Simulation summary

compound & space group & system & functional & remark & result & expt. \\
\hline
NbPSe & Immm & uniaxial [010] strain of +3%, laterally clamped & DFT-PBEsol & - & mean distance to the closest neighbouring atom 2.571 Å; shortest bond length from P to its first coordination sphere 2.396 Å; longest P–X distance (X = first-shell neighbor) 2.585 Å & - \\
ScIn3Al2N6 & Cm & strained +3.6% in shear between [100] and [010] & DFT-PBEsol & - & calculated direct band gap 1.108 eV & - \\
Ge5Si9 & Cm & - & DFT-PBE & - & electron effective mass 0.26 m_0 & - \\
GaAlO3 & R32 & pressure: 5 GPa & DFT-PBE & - & ΔV/V0 -2.206 % & - \\
SnHgSe2 & P-6m2 & - & rVV10 & - & formation enthalpy -0.08 eV per atom & - \\
Cs2AgTlCl6 & P4/mmm & - & DFT-PBEsol & - & density of states N(E) averaged over approximately EF ± 0.2 eV 0.134 states/eV per atom & - \\
ZnTlGe & P63mc & - & PET-MAD-S 1.6 (machine-learned potential) & - & G_Hill 9.65 GPa; Young's modulus (Voigt–Reuss–Hill average) 26.91 GPa; elastic stiffness coefficient c11 82.70 GPa; elastic stiffness coefficient c12 38.46 GPa; elastic stiffness coefficient c13 21.32 GPa; elastic stiffness coefficient c33 63.36 GPa & - \\
gold & - & - & PET-OMAD-S (machine-learned potential) & - & atomic volume 16.9 Å³/atom & volume 16.88 Å³/atom (293 K, diffraction) \\
Ti3Mo3Ge5 & Cm & - & DFT (LDA) & - & atomic volume 17.4 Å³/atom & - \\
Hf3Si3N8 & P-6 & - & DFT-r2SCAN & - & electron effective mass 0.44 m_0 & - \\
CaFe2PAs & I4mm & - & PW91 & doubtful: it includes the strain energy of another functional's geometry & formation enthalpy -0.68 eV per atom & - \\
ordered Ga0.2In0.8P0.8As0.2 & R3m & - & DFT-PBEsol & - & formation enthalpy -0.22 eV per atom & - \\